Simulation summary

DFT-HSE06 run on La2Ga2ZnCd in P-3m1 finished: D(E) averaged from about 0.4 eV below to about 0.4 eV above E_F = 0.515 states/eV per atom
DFT-r2SCAN run on Au3TeF8 in No. 21 finished: D(E) averaged from about 0.4 eV below to about 0.4 eV above E_F = 0.498 states/eV per atom
DFT-PBEsol run on Ba2YFe3O8 in No. 123 finished: D(E) averaged from about 0.4 eV below to about 0.4 eV above E_F = 0.382 states/eV per atom, degree of spin polarisation around E_F = -52.30 %, highest spin moment of any atom = 3.052 μB; vs measured: ordered moment 3.8 μB (for Fe, 10 K, neutron diffraction)
DFT-PBEsol run on LaLu5N6 in C2/m finished: D(E) averaged from about 0.4 eV below to about 0.4 eV above E_F = 0.080 states/eV per atom
rev-vdW-DF2 run on W2TiMoTe8 in P3m1, +1.6% uniaxial strain along [1-100] finished: D(E) averaged from about 0.4 eV below to about 0.4 eV above E_F = 0.308 states/eV per atom, energy difference ΔE with respect to the unstrained lattice = 1.752 meV/atom, stress along the uniaxial loading direction (positive for tension) = 1.457 GPa
rSCAN run on CoCu4Al7 in No. 35, under an applied pressure of 4 GPa finished: D(E) averaged from about 0.4 eV below to about 0.4 eV above E_F = 0.363 states/eV per atom
DFT-PBEsol run on Ni7CuIn4 in No. 187 finished: D(E) averaged from about 0.4 eV below to about 0.4 eV above E_F = 0.695 states/eV per atom
vdW-DF-cx run on Mn3Al2B2 in No. 65, ferromagnetic finished: D(E) averaged from about 0.4 eV below to about 0.4 eV above E_F = 0.670 states/eV per atom, degree of spin polarisation around E_F = -27.21 %, highest spin moment of any atom = 1.600 μB
DFT-HSE06 run on U2RhIn8 in P4/mmm (remark: not the ground state) finished: D(E) averaged from about 0.4 eV below to about 0.4 eV above E_F = 0.316 states/eV per atom, degree of spin polarisation around E_F = -5.81 %, highest spin moment of any atom = 2.586 μB; vs measured: ordered moment 1.7 μB (single crystal, for U, single-crystal neutron diffraction)
optB88-vdW run on cobalt digermanide in No. 64 finished: D(E) averaged from about 0.4 eV below to about 0.4 eV above E_F = 0.457 states/eV per atom
DFT-r2SCAN run on Cu2CdGeTe4 in P1 finished: D(E) averaged from about 0.4 eV below to about 0.4 eV above E_F = 0.339 states/eV per atom, energy relative to the ordered I-42m structure = 60.94 meV/atom
MS2 run on AuAg2Sn3 in No. 194 finished: D(E) averaged from about 0.4 eV below to about 0.4 eV above E_F = 0.355 states/eV per atom
DFT-r2SCAN run on Ir2PtMn in No. 47, constrained to the Co2PtMn lattice finished: D(E) averaged from about 0.4 eV below to about 0.4 eV above E_F = 1.038 states/eV per atom
DFT (LDA) run on ordered In0.625Ga0.375P in No. 12 finished: D(E) averaged from about 0.4 eV below to about 0.4 eV above E_F = 0.462 states/eV per atom
DFT-r2SCAN run on SnTa2TiO8 in No. 10, under an applied pressure of 7.5 GPa finished: D(E) averaged from about 0.4 eV below to about 0.4 eV above E_F = 0.292 states/eV per atom, degree of spin polarisation around E_F = 46.96 %, highest spin moment of any atom = 0.719 μB
OFR2 run on W3GaC2 in P63/mmc, at 16 GPa finished: D(E) averaged from about 0.4 eV below to about 0.4 eV above E_F = 0.589 states/eV per atom